Hf4InBi [Cmmm] by PBEsol → volume 21.7 Å³ per atom
zinc indium selenide (ZnIn2Se4) [P-42m] by r2SCAN → volume 27.3 Å³ per atom [measured: ZnIn2Se4 (I-4): volume 26.60 Å³/atom (diffraction)]
Ba2Sn3PbTe6 [Cm] by PET-MAD-S 1.6 (machine-learned potential) → volume 36.6 Å³ per atom
Li6Be3Si2Ge [Imm2] by r2SCAN → volume 12.0 Å³ per atom
Rb4STe [R-3m] by PBEsol → volume 43.5 Å³ per atom
SnTaO3 [C2] by r2SCAN → volume 16.8 Å³ per atom [measured: SnTaO3 (Pm-3m): volume 11.68 Å³/atom (diffraction)]
Ca2MgSbBi [Cmc21] by PET-OMat-S+D3(BJ) (machine-learned potential) → volume 29.1 Å³ per atom
CuAgCr2Sn2Se8 [Imm2] by PET-OMat-S (machine-learned potential) → volume 23.4 Å³ per atom
Ti4NbVSi4 [P4/m] by mBEEF → volume 14.8 Å³ per atom
CaMg2ZnN [P4/mmm] by PET-MAD-S 1.6 (machine-learned potential) → volume 17.7 Å³ per atom
Hf2Cu2SnSiAs2 [P-4m2] by r2SCAN → volume 17.0 Å³ per atom
MoW3S4Se4 [Pm] by r²SCAN+D3(BJ) → volume 19.3 Å³ per atom
Ag3Cu7 [P4mm] by MACE-MPA-0 (machine-learned potential) → volume 13.9 Å³ per atom
La3Y5Ge3Se5 [Cm] by PET-OMat-S (machine-learned potential) → volume 26.7 Å³ per atom
YTiPd6 [Pmm2] by PBEsol → volume 15.7 Å³ per atom
Y3Ir2NiAl3 [P-62m] by r2SCAN → volume 18.6 Å³ per atom